Calculations on Co2MnSn in Fm-3m with LDA yield a spin contribution to the Co magnetic moment of 1.00 Bohr magnetons and a spin contribution to the Mn magnetic moment of 2.98 Bohr magnetons. In experiments on it, the ordered moment is 0.75 μB (L2_1, for Co) and the ordered moment is 4 μB (L2_1, for Mn).
Calculations on perovskite KCoF3 in Pm-3m with HSE06+D3 yield a spin contribution to the Co magnetic moment of 2.63 Bohr magnetons. In experiments on it, the ordered moment is 3.3 μB (perovskite, for Co).
With PBE0, we obtain for rutile-type cobaltous fluoride a spin contribution to the Co magnetic moment of 2.65 Bohr magnetons. In the lab, it shows an ordered moment of 2.57 μB (for Co, at a low temperature).
With vdW-DF3-opt2, we obtain for Na7Co2O6 in C2/c a spin contribution to the Co magnetic moment of 2.34 Bohr magnetons and a spin contribution to the O magnetic moment of 0.27 Bohr magnetons.
With r2SCAN+D4, we obtain for Co2B (dicobalt boride) in I4/mcm a spin contribution to the Co magnetic moment of 1.42 Bohr magnetons. In experiments on it, the ordered moment is 0.81 μB (single crystal, for Co, magnetometry).
Calculations on Co2FeSi in Fm-3m with vdW-DF2 yield a spin contribution to the Co magnetic moment of 1.37 Bohr magnetons and a spin contribution to the Fe magnetic moment of 2.78 Bohr magnetons. Experimentally, it has an ordered moment of 1.2 μB (L2_1 full Heusler, for Co, 300 K, XMCD at L2) and an ordered moment of 2.6 μB (L2_1 full Heusler, for Fe, 300 K, XMCD at L2).
Calculations on BaCoF4 in Cmc21 with PBE0 yield a spin contribution to the Co magnetic moment of 2.63 Bohr magnetons. Experiment gives BaCoF4 (Cmc21) an ordered moment of 3.4 μB (for Co, 4.7 K).
With optB86b-vdW, we obtain for CoS2 (cobalt disulphide) in Pa-3 a spin contribution to the Co magnetic moment of 0.87 Bohr magnetons. Experimentally, CoS2 (Pa-3) has an ordered moment of 0.9 μB (pyrite type, for Co, neutron diffraction and NMR).